formula & space group & system & experimental value & method & remark & E$_{vac}$ − E$_{VBM}$ [eV] \\
\hline
RbKS3 & Cmc21 & (100) surface, 14.7 Å film & - & HSE06@PBE & - & 5.28 \\
GaAs (gallium(III) arsenide) & - & (110) film, around 10 Å in thickness & - & r²SCAN+rVV10 & - & 5.22 \\
BaSrO2 & - & (11-20) film, about 8 Å thick ({110} on the underlying cubic axes), with Ca for the outermost Ba & - & HSE06@PBE & - & 4.56 \\
InGaS$_2$ & P$\bar{3}$m1 & sheet, layer number N = 1 & - & PBEsol+D3 & doubtful & 5.96 \\
anatase titania(100) surface & - & 7.6 Å thick & TiO2 (anatase, I41/amd): ionisation energy 7.3 eV (valence band maximum relative to vacuum) & PBE & - & 7.19 \\
ZrO2 & - & (101) film, about 15 Å thick & - & PBE & - & 6.90 \\
InGaO$_3$ II(10$\bar{1}$0) surface & - & 8.6 Å thick & - & HSE06@PBE & - & 7.38 \\
In2AlGaSe4 & - & sheet & - & PBE+D3(BJ) & doubtful & 5.89 \\
In4NP3 & R3m & (11-20) surface, 10.2 Å film & - & PBEsol & - & 5.06 \\
α-GeSe & Pnma & sheet, 2 layers & GeSe (orthorhombic (GeS-type, Pnma)): ionisation energy 5.47 eV (photoemission) & HSE06@PBE & - & 4.79 \\
MgZn$_4$O$_5$(100) surface & I$\bar{4}$ & 3.6 Å thick & - & PBE & - & 6.22 \\
ScInN$_2$ & - & (11-20) film, around 7 Å in thickness & - & RPBE & - & 4.50 \\
SnGeS$_2$ & Pmc2$_1$ & sheet, layer number N = 1 & - & rev-vdW-DF2 & doubtful & 4.75 \\
InAlN$_2$(11$\bar{2}$0) surface & P3m1 & 10.0 Å thick & - & LDA & - & 5.51 \\
TlAs & - & (110) film, around 9 angstroms thick, outermost arsenic swapped out for phosphorus & - & r²SCAN+D3(BJ) & - & 5.09 \\
3R-molybdenum(IV) sulfide & - & sheet, 5-layer stack & MoS2 (2H monolayer, P63/mmc): ionisation energy 6.02 eV (monolayer, UPS) & PBE0@PBE & doubtful & 5.83 \\